DFT results

Calculations on NpGaGe (neptunium gallium germanide) (Cc, monoclinic) with DFT-r2SCAN yield a formation energy per atom of -0.58 eV/atom.
Calculations on B1 NpAs with DFT-PBE yield a volume per atom of 24.8 Å³ per atom. When NpAs (Fm-3m) is measured, the volume is 24.67 Å³/atom (diffraction).
Calculations on Li<sub>4</sub>La<sub>3</sub>Ge<sub>4</sub> (lithium lanthanum germanide) (Immm, orthorhombic) with DFT-r2SCAN yield a density of 5.16 g cm⁻³, a formation energy with respect to competing phases of -7 meV atom⁻¹, a cohesive energy per atom of 3.82 eV/atom and an electronic DOS g(E<sub>F</sub>) of 0.28 per eV per atom.
Calculations on KCrH<sub>3</sub> (potassium chromium hydride) (Pm-3m, cubic) with DFT-r2SCAN yield a formation energy per atom of -0.16 eV/atom.
Calculations on Ta<sub>6</sub>Fe<sub>2</sub>Ni intermetallic (I4/mcm, tetragonal) with DFT-r2SCAN yield a modulus of elasticity in shear of 68 GPa and an elastic modulus (E) of 184 GPa.
Calculations on FeScF<sub>6</sub> (iron scandium fluoride) (R-3, rhombohedral) with r2SCAN+U yield a volume per atom of 14.0 Å³ per atom.
Calculations on Ba2InO3I (P4/nmm) with r2SCAN+rVV10 yield a density of 6.16 g cm⁻³, a formation energy with respect to competing phases of -6 meV atom⁻¹ and a cohesive energy per atom of 4.88 eV/atom.
Calculations on ordered CoRh<sub>2</sub>Ga<sub>0.5</sub>Al<sub>0.5</sub> (R-3m, rhombohedral) with DFT-r2SCAN yield a density of 9.96 g cm⁻³, a formation energy with respect to competing phases of 30 meV atom⁻¹, a cohesive energy per atom of 5.16 eV/atom and an electronic DOS g(E<sub>F</sub>) of 1.30 per eV per atom.